Calculated properties

Pb₂Te₂O₇ [Ima2]; r2SCANh; formation energy from the elements -1.05 eV/atom
tin selenide (SnSe) [Cmc2₁]; r2SCAN+rVV10; magnetic moment per atom 0.00 μB per atom
Ba₂VWO₆ [P1]; r2SCAN+U; density ρ 7.36 g cm⁻³; E_compound − E_competing phases 57 meV/atom
SrCa₃Mg₂P₄ [P2₁]; HSE; theoretical smallest valence-to-conduction band separation at the same k-point 2.22 eV
HgPdO₂ [C2/m]; r²SCAN; volume 14.6 Å³ per atom
Mn₄PbSb₃ [P6̄m2]; r²SCAN; magnetic moment per atom 1.84 μB per atom
CaGa₂ [I4₁/amd]; r²SCAN; volume 22.5 Å³ per atom
spodiosite-type Ca₂CrO₄Cl, double counting: following, kelvin: 600; PBEsol+DMFT at 600 K; share of the density of states projected onto magnetic ions at the poorer edge of that gap 0.0 %
lanthanum copper oxyselenide (LaCuOSe) [P4/nmm]; HSE; theoretical smallest valence-to-conduction band separation at the same k-point 2.72 eV [lab value: band gap 2.8 eV (powder, diffuse reflectance absorption edge)]
Ba₂Cd₃Zn [P2₁/m]; r²SCAN; theoretical band gap 0.00 eV
NaAl₃Te₅ [P1]; HSEsol; volume 32.2 Å³ per atom
GdNiRhSi₂ [I4̄m2]; r2SCAN+rVV10; density ρ 7.95 g cm⁻³; E_compound − E_competing phases 42 meV/atom; atomisation energy per atom 5.90 eV/atom; DOS at the Fermi level 0.51 per eV per atom
GdMgAg₂ [Fm3̄m]; r²SCAN; volume 21.6 Å³ per atom
NpNiB₄ [Cmmm]; r²SCAN; density ρ 9.69 g cm⁻³; E_compound − E_competing phases 57 meV/atom; atomisation energy per atom 6.13 eV/atom; DOS at the Fermi level 0.38 per eV per atom
CsLiWS₄ [I4̄]; r2SCAN+rVV10; volume 31.1 Å³ per atom
K2CuPdCl5 [P4/mmm]; r²SCAN; density ρ 3.18 g cm⁻³; atomisation energy per atom 3.17 eV/atom